PBEsol predicts that YInAlN3 (P3m1, No. 156) has a lattice constant a of 3.231 Å, a lattice constant c of 7.780 Å, a density of 6.438 g/cm³, a mean distance to the nearest neighbour of 2.234 Å, a shortest distance from Al to its first shell of neighbours of 2.152 Å and a longest distance from Al to its first shell of neighbours of 2.181 Å.
When unstrained Nb2O5 (phase not stated) is measured, the density is 4.5 g/cm³. PBE predicts that Nb2O5 (Pmm2, No. 25) (+1.5% biaxial strain in the (001) plane) has a lattice constant a of 3.896 Å, a lattice constant b of 7.526 Å, a lattice constant c of 6.172 Å, a density of 4.877 g/cm³, a mean distance to the nearest neighbour of 1.941 Å and a shortest distance from O to its first shell of neighbours of 1.899 Å.
PBE predicts that Pd2Ni2GeSi3 (Pm, No. 6) (-3.6% biaxial strain in the (010) plane) has a lattice constant a of 5.367 Å, a lattice constant b of 3.567 Å, a lattice constant c of 5.773 Å, a density of 7.320 g/cm³, a mean distance to the nearest neighbour of 2.370 Å and a shortest distance from Si to its first shell of neighbours of 2.344 Å.
PBE predicts that Co2Ni3Cu2 (R3m, No. 160) (-3% biaxial strain in the (0001) plane) has a lattice constant a of 2.426 Å, a lattice constant c of 44.10 Å, a density of 9.332 g/cm³, a mean distance to the nearest neighbour of 2.426 Å, a shortest distance from Cu to its first shell of neighbours of 2.426 Å and a longest distance from Cu to its first shell of neighbours of 2.590 Å.
PBE predicts that InAu2BiSb2 (R3m) has a lattice constant a of 4.623 Å, a lattice constant c of 26.53 Å, a density of 9.752 g/cm³ and a mean distance to the nearest neighbour of 2.886 Å.
rVV10 gives Si2CGe (Cm) a lattice constant a of 14.96 Å, a lattice constant b of 3.193 Å, a lattice constant c of 6.269 Å, a density of 3.199 g/cm³, a mean distance to the nearest neighbour of 1.976 Å and a β of the conventional cell of 102.5 °.
PBE predicts that MnVO4 (P21/c, No. 14) (+2.4% biaxial strain in the (010) plane) has a lattice constant a of 5.489 Å, a lattice constant b of 4.405 Å, a lattice constant c of 5.527 Å, a density of 4.665 g/cm³, a mean distance to the nearest neighbour of 1.911 Å and a shortest distance from O to its first shell of neighbours of 1.891 Å.
rev-vdW-DF2 gives GeY2Sb2Te7 (P3m1, No. 156) (+3% biaxial strain in the (0001) plane) a lattice constant a of 4.427 Å, a lattice constant c of 23.43 Å, a density of 5.794 g/cm³, a mean distance to the nearest neighbour of 3.038 Å, a shortest distance from Y to its first shell of neighbours of 3.025 Å and a longest distance from Y to its first shell of neighbours of 3.176 Å.
PBE+U predicts that KFeVO4 (Cmcm, No. 63) has a lattice constant a of 5.831 Å, a lattice constant b of 9.316 Å and a lattice constant c of 7.423 Å.
PBE gives PdNiSn2 (P-3m1, No. 164) a lattice constant a of 4.055 Å, a lattice constant c of 5.349 Å, a density of 8.776 g/cm³ and a mean distance to the nearest neighbour of 2.647 Å.
Measurements on unstrained HfS2 (P-3m1) find a density of 6.03 g/cm³. Measurements on unstrained HfS2 (octahedral coordination, P-3m1) find a = 3.635, c = 5.837 Å. PBE+D3(BJ) predicts that 1T-HfS2 (P-3m1, No. 164) (+1% uniaxial strain along [1-100]) has a lattice constant a of 3.632 Å, a lattice constant c of 5.758 Å, a density of 6.162 g/cm³, a mean distance to the nearest neighbour of 2.541 Å, a shortest distance from Hf to its first shell of neighbours of 2.541 Å and a longest distance from Hf to its first shell of neighbours of 2.549 Å.
PBEsol predicts that Ta4Co7Cu (C2/m, No. 12) (-1% biaxial strain in the (100) plane) has a lattice constant a of 8.168 Å, a lattice constant b of 4.693 Å, a lattice constant c of 8.120 Å, a density of 13.57 g/cm³, a mean distance to the nearest neighbour of 2.470 Å and a shortest distance from Cu to its first shell of neighbours of 2.355 Å.
PBEsol gives TiNbSiGe (Pmmm, No. 47) (+1% uniaxial strain along [001]) a lattice constant a of 3.556 Å, a lattice constant b of 4.584 Å, a lattice constant c of 7.609 Å, a density of 6.465 g/cm³, a mean distance to the nearest neighbour of 2.585 Å and a shortest distance from Ge to its first shell of neighbours of 2.561 Å.
PBE gives BiFe2AlO6 (R3, No. 146) a lattice constant a of 5.267 Å, a lattice constant c of 14.13 Å, a density of 6.508 g/cm³, a mean distance to the nearest neighbour of 1.991 Å, a shortest distance from Fe to its first shell of neighbours of 1.945 Å and a longest distance from Fe to its first shell of neighbours of 2.211 Å.
Measurements on unstrained BaTiO3 (P4mm) find a density of 6.02 g/cm³ (300 K). Measurements on unstrained BaTiO3 (R3m) find a = 5.654, c = 6.954 Å (diffraction). PBE gives rhombohedral BaTiO3 (+1% uniaxial strain along [0001]) a lattice constant a of 5.744 Å, a lattice constant c of 7.168 Å, a density of 5.672 g/cm³, a mean distance to the nearest neighbour of 2.056 Å, a shortest distance from O to its first shell of neighbours of 1.867 Å and a longest distance from O to its first shell of neighbours of 1.867 Å.
Experiment gives GeO2 (P42/mnm) at ambient pressure a = 4.396 Å (298 K, X-ray powder diffraction). Experiment gives GeO2 (α, tetragonal, P42/mnm) at ambient pressure a density of 6.239 g/cm³ (293 K). PBEsol predicts that rutile GeO2 (at 4 GPa) has a lattice constant a of 4.398 Å, a lattice constant c of 2.877 Å, a density of 6.244 g/cm³, a mean distance to the nearest neighbour of 1.879 Å and a mean distance from the Ge site to its 6 nearest neighbours of 1.886 Å.